crystal; symmetry; system; theory; remark; result; measured
NiTiGe; F-43m; with the lattice vectors of TiNiSn; DFT-PBEsol; -; net magnetic moment μ 0.00 Bohr magnetons per atom; -
ordered Al0.75Ga0.25P0.5As0.5; Amm2; [100] axis strained uniaxially by +0.8%; HISS; -; calculated Eg^dir 2.392 eV; -
TiO2; I-4; on the lattice of GeO2; DD-PBE0; -; calculated band-gap energy 6.90 eV; unstrained TiO2 (phase not stated): band gap 3.2 eV (pure)
BaSr2La; P4/mmm; -; BLYP; doubtful: it relaxed to a cell whose proportions differ from the given one's by over 8%; "DOS near EF (about ±0.2 eV) 1.462 states/eV per atom; mean magnitude of the group velocity on the Fermi surface 2.087 10⁵ m/s"; -
FeRu2Co3Ga6; C2/m; -; SevenNet-l3i5 (machine-learned potential); -; "G_VRH 45.75 GPa; aggregate Young's modulus Y (VRH) 125.7 GPa; highest zone-center phonon frequency of the computed cell 265.7 cm^-1; enthalpy of mixing ΔH_mix from the P4/mmm end members FeCoGa2 and RuCoGa2 12.70 meV atom⁻¹; Hill-averaged Poisson ratio 0.374; polycrystalline longitudinal elastic wave velocity vl 4.987 km/s"; -
Ge4RuP4; P1; (001) biaxial strain, ε = +3%; hybrid DFT (HSE06); -; "longest P–X distance (X = first-shell neighbor) 2.439 Å; strain along the (001) plane normal -1.812 %"; -
Ga2AgHf; P4/mmm; -; vdW-DF3-opt1; -; DOS near EF (about ±0.2 eV) 0.327 states/eV per atom; -
Ga2Ni3Mn; P-3m1; -; hybrid DFT (HSE06); doubtful; volume 12.4 Å3/atom; -
VNi5; Cmmm; -; HISS; -; calculated band-gap energy 0.00 eV; -
Ta2AlScO8; P2/m; -; r²SCAN+rVV10; -; electron band mass 0.95 m0; -
Na2KPO3S; Cm; (001) biaxial strain, ε = -1%; DFT-PBEsol; -; ε(0) 7.0; -
BiSrCdAsO6; R3; -; DFT (r2SCAN); -; volume 13.1 Å3/atom; -
Li4HfS4; I-42m; -; optB88-vdW; without LO-TO splitting; ω_max(Γ) 449 cm^-1; -
V4WC5; P-6m2; -; DFT-PBEsol; -; "density ρ 7.989 g/cm^3; mean NN distance 2.107 Å; lattice constant a 2.831 Å; c-axis lattice parameter 13.41 Å; ⟨dNN⟩ (V site, 6-fold coordination) 2.103 Å"; -
ScNaS2; P-3m1; -; DFT-PBEsol; -; "lowest optical phonon frequency at Γ (imaginary shown as negative) 119.7 cm^-1; ⟨ε∞⟩ 6.266; mean long-wavelength refractive index 2.503; refractive index difference ne − no -0.483"; -
InKSi; P-6m2; -; DFT-PBEsol; -; bulk elastic modulus 29 GPa; -
CuRh2Zr; P4/mmm; -; PET-OMat-S (machine-learned potential); -; "G_VRH 73.90 GPa; aggregate Young's modulus Y (VRH) 194.5 GPa; C11 240.1 GPa; C12 131.2 GPa; C13 151.9 GPa; C33 238.6 GPa"; -
ZnLi2GeSe4; I-42m; -; hybrid DFT (HSE06); -; calculated band-gap energy 2.28 eV; ZnLi2GeSe4 (monoclinic, Pc): band gap 2.5 eV (approximate value)
ordered Ge0.8Sn0.2; C2/m; -; HISS; doubtful; calculated band-gap energy 0.41 eV; -
Al4GaN2P3; I-4m2; +1.6% (001) biaxial strain, out-of-plane dimension fixed; hybrid DFT (HSE06); -; calculated band-gap energy 0.69 eV; -
Ti2Mg2SrO7; Imm2; at p = 12 GPa; r²SCAN+rVV10; -; calculated Eg^dir 3.024 eV; -
Sb2S2Se; R-3m; -; SevenNet-0+D3(BJ) (machine-learned potential); -; E_f -0.33 eV atom⁻¹; -
In2Pt2CdAl; P-4m2; with the lattice vectors of MgCdPt2In2; DFT (r2SCAN); -; lowest optical phonon frequency at Γ (imaginary shown as negative) 67.69 cm^-1; -
Ga2AlN3; P-3m1; -; WC; -; calculated band-gap energy 1.59 eV; Ga2AlN3 (alloy, P63mc): band gap 4.09 eV (film, photoluminescence peak)
Co2ZrP2; P-3m1; -; MACE-MPA-0 (machine-learned potential); -; lowest optical phonon frequency at Γ (imaginary shown as negative) 147.7 cm^-1; -
ordered Cs0.5K0.5BeBr3; Cm; -; MS1; -; electron band mass 0.43 m0; -
WMoIrCo; Pmmm; +2.4% biaxial strain in the (001) plane; PET-OMat-S (machine-learned potential); without LO-TO splitting; ω_max(Γ) 193 cm^-1; -
Pt2Ta; I4/mmm; -; DFT-PBEsol; -; "direction-averaged resistivity scaling figure of merit (ρ0λ) 13.93 10⁻¹⁶ Ω m²; in-plane ρ0 × λ (⊥ c) 13.70 10⁻¹⁶ Ω m²; ρλ figure of merit for c-axis transport 14.40 10⁻¹⁶ Ω m²; Hill-averaged Poisson ratio 0.378"; -
KIBr2; R-3m; -; DFT (r2SCAN); without LO-TO splitting; ω_max(Γ) 163 cm^-1; -
In2Cu; Fm-3m; -; DFT-PBEsol; -; "DOS near EF (about ±0.4 eV) 0.326 states/eV per atom; highest zone-center phonon frequency of the computed cell 175.9 cm^-1"; -
Zr2As; I4/mmm; at p = 4 GPa; hybrid DFT (HSE06); without LO-TO splitting; ω_max(Γ) 296 cm^-1; -
Cu2AgSbTe4; I-42m; at p = 6 GPa; DFT-PBEsol; -; lowest optical phonon frequency at Γ (imaginary shown as negative) 14.45 cm^-1; -